Calculated properties

Task: estimate the MACE-MPA-0 (machine-learned potential) result for Br6 Cs2 Nb1 (space group C2/m).
Answer: mean atomic volume 38.4 Å^3/atom

Task: estimate the MACE-MPA-0 (machine-learned potential) result for CdIn2SiO6 (space group R3).
Answer: mean atomic volume 11.5 Å^3/atom

Q: What does DFT-r2SCAN give for Ba1 Se3 Sm2 (space group P-3m1)?
A: The mean atomic volume is 30.9 Å^3/atom.

Q: What does AM05 give for Hf2MnIn (space group P4/mmm)?
A: The mean atomic volume is 18.3 Å^3/atom.

Task: estimate the r²SCAN+D4 result for C$_8$H$_6$S$_2$ (space group P2$_1$/c).
Answer: mean atomic volume 11.5 Å^3/atom
In experiments on it, the volume is 11.85 Å³/atom (173 K, diffraction).

Task: estimate the HSE06+D3(BJ) result for Hf2 Se7 Te1 Zr2 (space group Cm) (at 6 GPa).
Answer: mean atomic volume 21.9 Å^3/atom

Q: What does rev-vdW-DF2 give for C1 Cd1 N2 (space group R-3m)?
A: The mean atomic volume is 13.4 Å^3/atom.
As measured, it has a volume of 13.10 Å³/atom (diffraction).

Q: What does BEEF-vdW give for F6 Sr1 W1 (space group Fm-3m) (starting from the I4/m structure)?
A: The mean atomic volume is 21.9 Å^3/atom.